DFT results

TiRuO4 (space group Cmmm) was studied in r²SCAN, where its density equals 5.59 g/cm^3, its formation energy with respect to competing phases equals 62 meV/atom, its E_coh equals 5.92 eV/atom and its Fermi-level density of states equals 0.10 per eV per atom.
Within r²SCAN, SeV3 (space group I-42m) is found to have a mean atomic volume of 14 Å³ per atom.
Within r²SCAN, a (001)-oriented AsGePSnZn surface (space group P1) (remark: may be polar) is found to have a surface energy γ of 0.6 J/m².
cinnabar (HgS) was studied in HSE06+D3, where its frequency of the highest optical mode at Γ calculated with the HSE06 hybrid functional, neglecting LO–TO splitting equals 350 cm^-1, its absolute Raman efficiency of the dominant line above 50 cm⁻¹ at the HSE06 level equals 6276.0 10⁻⁹ per cm and steradian, its integrated intensity of the strongest Raman mode normalized to the total spectral area, calculated with HSE06 equals 69 %, its HSE06-calculated total Raman efficiency S_tot for shifts above 50 cm⁻¹ without LO lines equals 9113.6 10⁻⁹ per cm and steradian and its HSE06 Raman shift of the most intense line equals 261 cm^-1. Experimentally, HgS (P3221) has a highest zone-centre phonon of 342 cm⁻¹ (Raman and infrared spectroscopy).
Within r²SCAN, C3Hf2Ti (space group P-3m1) is found to have a mean atomic volume of 12 Å³ per atom.
a (001)-oriented CrKS4Sn surface (space group Pm) was studied in r²SCAN (remark: may be polar), where its surface energy γ equals 0.7 J/m².
Within r²SCAN, In6MoO12 (space group R-3) is found to have a LTC in the direction of easiest heat flow at 300 K from the phonon Boltzmann equation at the r2SCAN level of 2.52 W/(m·K).
Within r²SCAN, YMn6Ge6 (space group P6/mmm) is found to have a density of 7.49 g/cm^3, a formation energy with respect to competing phases of 36 meV/atom, an E_coh of 3.88 eV/atom and a Fermi-level density of states of 0.26 per eV per atom.
DyTaO4 (space group P-1) was studied in r²SCAN, where its LTC in the direction of easiest heat flow at 300 K from the phonon Boltzmann equation at the r2SCAN level equals 4.29 W/(m·K).
Within GGA-PBEsol, NiSn2 (space group Fm-3m) is found to have a net spin moment of 0.0 μB per atom.
Within r2SCAN+rVV10, Al2MgS4 (space group R-3m) is found to have a shear modulus μ of 24 GPa and a Young's modulus E of 60 GPa.
Bi2RuZr6 (space group P-62m) was studied in r²SCAN, where its shear modulus μ equals 55 GPa and its Young's modulus E equals 142 GPa.
AgAlS4Zn2 (space group I-42m) was studied in Boltzmann equation in the hybrid HSE06, where its κ_C/(κ_P + κ_C) at 300 K (phonon BTE, HSE06) equals 1.82 %, its ratio of κ_L along the most conductive direction to that along the least conductive at 300 K (Boltzmann transport, HSE06) equals 1.36, its min. principal κ_L (300 K, BTE, HSE06) equals 4.12 W/(m·K), its mode-averaged phonon linewidth normalized by frequency at 300 K with the HSE06 hybrid functional equals 2.1 % and its average lattice thermal conductivity at 300 K from the Boltzmann transport equation (HSE06) equals 5.11 W/(m·K).
GdPt3Si (space group P4mm) was studied in r2SCAN+rVV10, where its formation energy from the elements equals -1.1 eV/atom.
C4Hf3Mo (space group R-3m) was studied in r²SCAN, where its bulk modulus B equals 271 GPa.
Within r2SCAN, from the Fermi surface, C3NZr4 (space group R-3m) is found to have a ⟨ω_p⟩ of 4.40 eV.